- In2GaP2As (P-3m1): HSE06 calculated band gap 0.00 eV
- Mg<sub>2</sub>Ni<sub>3</sub>P(10-10) (P6<sub>3</sub>/mmc, #194), d<sub>slab</sub> = 4.2 Å: BEEF-vdW calculated band gap 0.00 eV
- CoGe<sub>2</sub> (I4/mcm, #140): PBEsol calculated band gap 0.00 eV; vs measured: CoGe2 (phase not stated): band gap = 0 eV (metallic, no gap)
- Pb<sub>4</sub>SnSe<sub>5</sub>(100) (Immm, #71), d<sub>slab</sub> = 4.3 Å: AM05 calculated band gap 1.46 eV
- SrCuGaSi2 (I-4m2), (100) surface, 6.4 Å film: HSEsol calculated band gap 0.00 eV
- U<sub>2</sub>Ni<sub>2</sub>Sn (P4/mbm, #127): PBEsol calculated band gap 0.00 eV; vs measured: band gap = 0 eV (a metal, no gap)
- Sc<sub>2</sub>Te<sub>3</sub> (R-3c, #167): HSE06 calculated band gap 0.85 eV
- IrRhZnGa (F-43m), (110) surface, 4.2 Å film: HSE12 calculated band gap 0.00 eV
- CsFeI<sub>2</sub>Br (C2/m, #12): PBEsol+SOC (remark: doubtful: the gap is so narrow that the bands may be crossed or inverted) calculated band gap 0.13 eV
- V<sub>3</sub>Ru (Cmcm, #63): HSE03 calculated band gap 0.00 eV
- K<sub>2</sub>PdTe<sub>2</sub> (Immm, #71): r2SCAN calculated band gap 0.67 eV
- Nb3Te5Se (Cm): r2SCAN+D3(BJ) calculated band gap 0.00 eV